Cd$_{3}$Hg$_{2}$S$_{4}$Te (Imm2, No. 44) (-1.5% (100) biaxial strain) was studied in GW (G0W0 from r²SCAN), where its calculated E$_{gap}$ equals 0.73 eV.
Within DFT-HSE06, TiNbMo$_{6}$ (P4/mmm, No. 123) is found to have a calculated E$_{gap}$ of 0.00 eV.
Within M06-2X, Th$_{2}$P$_{2}$Se (P$\bar{3}$m1, No. 164) is found to have a calculated E$_{gap}$ of 2.68 eV.
Experiment gives NdSF (tetragonal, PbFCl type, P4/nmm) an optical gap of 2.6 eV (diffuse reflectance). Within DFT-HSE06, NdSF (Cmme, No. 67) is found to have a calculated E$_{gap}$ of 2.09 eV.
Ta$_{2}$CN (Amm2, No. 38) was studied in DFT-HSE06, where its calculated E$_{gap}$ equals 0.00 eV.
Within HSE12s, In4PSb3 (P-4m2) is found to have a calculated E$_{gap}$ of 0.35 eV.
Within HLE17, BaSr2Ga4O9 (R32) is found to have a calculated E$_{gap}$ of 2.92 eV.
Within r²SCAN50, Ba$_{2}$Ag$_{5}$LaSe$_{5}$S (Cm, No. 8) is found to have a calculated E$_{gap}$ of 4.41 eV.
Within DFT-r2SCAN, Cs$_{2}$CaCl$_{2}$I$_{2}$ (I4/mmm, No. 139) (uniaxial [100] strain of +3%) is found to have a calculated E$_{gap}$ of 4.94 eV.
Within DFT-HSE06, Rb$_{4}$Au$_{4}$Se$_{2}$TeS (Imm2, No. 44) is found to have a calculated E$_{gap}$ of 2.63 eV.
NaHS (I4/m, No. 87) was studied in PBE0, where its calculated E$_{gap}$ equals 4.66 eV.
MgLu$_{2}$O$_{4}$ (Cmce, No. 64) was studied in DFT-PBEsol, where its calculated E$_{gap}$ equals 3.68 eV.
Within DFT-PBEsol, Cd3ZnSe3Te (Pm) (-2.4% biaxial strain in the (010) plane, other dimensions held) is found to have a calculated E$_{gap}$ of 0.77 eV.
Within DFT-HSE06, LuGe$_{2}$NbO$_{8}$ (I$\bar{4}$, No. 82) is found to have a calculated E$_{gap}$ of 4.50 eV.
Rb$_{2}$YScS$_{4}$ (P$\bar{3}$m1, No. 164) was studied in DFT-HSE06, where its calculated E$_{gap}$ equals 3.04 eV.
Measurements on ZnO2 (Pa-3) find a band gap of 4.5 eV (nanostructure, optical measurement). Within DFT (LDA), pyrite-type ZnO$_{2}$ (-4.5% (001) biaxial strain) is found to have a calculated E$_{gap}$ of 2.06 eV.